1. tetragonal SnMgSe2 (space group P4/nmm, no. 129): SOGGA mean atomic volume 23 Å³/atom
2. tetragonal Cr2V5Ti (space group I4/mmm, no. 139): SevenNet-l3i5 (machine-learned potential) bulk modulus B 193 GPa
3. triclinic C8H7BrSe2 (space group P-1, no. 2): rVV10 (remark: without LO-TO splitting) highest phonon wavenumber at q = 0 (without LO–TO splitting) 3146 cm-1
4. orthorhombic CuLuSrS2Se (space group Cmcm, no. 63): r2SCAN meta-GGA calculated bandgap 1.5 eV
5. triclinic C30H16N9 (space group P-1, no. 2), under 2 GPa pressure: BEEF-vdW (remark: doubtful) mean atomic volume 11 Å³/atom [expt.: C30H16N9 (P-1) at ambient pressure: volume = 11.43 Å³/atom (100 K, diffraction)]
6. hexagonal NiCo3 (space group P-6m2, no. 187), biaxial ε∥ = +1%, (0001) plane: DFT-LDA magnetic moment 1.3 μB/atom
7. orthorhombic CrTiAs2 (space group Pmc21, no. 26): PET-OMat-S (machine-learned potential) bulk modulus B 73 GPa
8. orthorhombic Lu2MgO4 (space group Cmce, no. 64): DFT (PBEsol) mean atomic volume 12 Å³/atom